chalcopyrite MgSiN2 by DD-r2SCANH → calculated band-gap energy 5.78 eV [experiment: MgSiN2 (Pna21): band gap = 5.6 eV (X-ray emission and absorption)]
Sr2La2Ni2O7 (#12) by r2SCAN+U → calculated band-gap energy 2.00 eV
LiCdCl3 (#166) by HSE06+D3 → calculated band-gap energy 4.20 eV
Ba2ZrSnO6 (#225) by DD-RSH-CAM with spin-orbit coupling → calculated band-gap energy 7.55 eV [experiment: BaZr0.5Sn0.5O3 (alloy, Pm-3m): band gap = 4.2 eV (UV-vis diffuse reflectance at room temperature)]
Cs7Sn4I3 (P-43m) by r2SCAN+rVV10 → calculated band-gap energy 1.12 eV
Li4BaI5 (#129) by r²SCAN → calculated band-gap energy 0.25 eV
Pt4Se3Br2 (#15) by r2SCAN+rVV10 → calculated band-gap energy 0.69 eV
K2MgCl4 (#139) by DD-RSH-CAM → calculated band-gap energy 8.73 eV
K2CdZnF6 (#225) by HSE → calculated band-gap energy 5.60 eV
SrBi2 (#11) by HSE → calculated band-gap energy 0.00 eV
WSeBr4 (#2) by r2SCAN+rVV10 → calculated band-gap energy 1.34 eV
NaAgTe (Pnma) by HSE → calculated band-gap energy 1.25 eV
TiRuOsSi (#216) by HSE → calculated band-gap energy 0.73 eV
LaScSe3 (#62) by HSE06 with spin-orbit coupling → calculated band-gap energy 2.13 eV
KTeO2F (#8) by DD-r2SCANH with spin-orbit coupling → calculated band-gap energy 5.53 eV
Cs2BaSnTe4 (I-42m) by HSE → calculated band-gap energy 1.93 eV